DFT results

PtPdNi₂Si₄ [No. 6], -3.6% biaxial strain parallel to (010); PBE; volume per atom 13.4 Å³/atom
cubic RbGeBr3 [Pm-3m]; PET-OMat-S (machine-learned potential); volume per atom 34.7 Å³/atom [experiment: RbGeBr3 (Pna21): volume = 34.80 Å³/atom (diffraction)]
In₂PI [No. 187], 1 GPa; rev-vdW-DF2; unit-cell parameter a 4.168 Å; lattice parameter c 18.92 Å; density 4.521 g/cm3; average nearest-neighbour interatomic distance 2.802 Å; shortest I nearest-neighbour distance 3.118 Å; maximum distance from I to its first-shell neighbors 3.118 Å
B6AlP7 [R3m]; PBE; density of states within about 0.4 eV of the Fermi energy 0.084 states/eV per atom
SnSiO₃ [No. 155]; PBEsol; volume per atom 11.2 Å³/atom
Rb₂GeS₃ [No. 12], +0.5% biaxial strain parallel to (100); PBE; maximum distance from S to its first-shell neighbors 2.322 Å; strain along the (100) plane normal -0.231 %
TaWTiN₃ [No. 8], +1% strain along the [010] axis, no transverse cell relaxation; PBE (remark: doubtful); density of states within about 0.2 eV of the Fermi energy 0.097 states/eV per atom
B2 NiGa; PBEsol; bulk modulus 180 GPa
GaAlN₂ [No. 31]; PBEsol; Hill shear modulus 113.5 GPa; Hill-averaged Young's modulus 285.4 GPa; Poisson's ratio (Hill) 0.257; Vickers hardness (empirical model) 17.14 GPa; aggregate compressional wave velocity V_P 8.556 km/s
Cd₂Zn₅S₆Se [No. 160]; Stillinger-Weber (force field); Hill shear modulus 33.16 GPa; Hill-averaged Young's modulus 87.62 GPa; single-crystal elastic constant C11 132.9 GPa; single-crystal elastic constant C12 58.13 GPa; single-crystal elastic constant C13 55.55 GPa; single-crystal elastic constant C33 131.4 GPa
WNbIr₂O₈ [No. 47]; MACE-MPA-0 (machine-learned potential); lowest zone-center optical phonon frequency (negative if imaginary) -140.5 cm⁻¹
InAlPSb [No. 115]; PBEsol (remark: doubtful: the gap is so narrow that the bands may be crossed or inverted); calculated minimum direct band gap 0.136 eV
RuCo₂Ni₂Si₁₀ [No. 160], 4.5 GPa; SCAN; volume per atom 12.7 Å³/atom
BiFeO3 [R3c]; WC (remark: not the ground state); density of states within about 0.2 eV of the Fermi energy 0.572 states/eV per atom; DOS spin polarization near E_F -48.17 %; largest on-site spin moment 2.836 μ_B [experiment: ordered moment = 4.11 μB (rhombohedrally distorted perovskite, single crystal, for Fe)]
Sn2Ge2SSe3 [Pm]; rev-vdW-DF2; shortest Ge nearest-neighbour distance 2.440 Å; maximum distance from Ge to its first-shell neighbors 2.648 Å
rock-salt HfN [No. 225], +2.4% biaxial strain parallel to (001); PBEsol; density 13.58 g/cm3; average nearest-neighbour interatomic distance 2.226 Å; shortest N nearest-neighbour distance 2.226 Å; maximum distance from N to its first-shell neighbors 2.299 Å; strain along the (001) plane normal -0.849 % [experiment: unstrained HfN (cubic, Fm-3m): density = 13.8 g/cm³ (298 K)]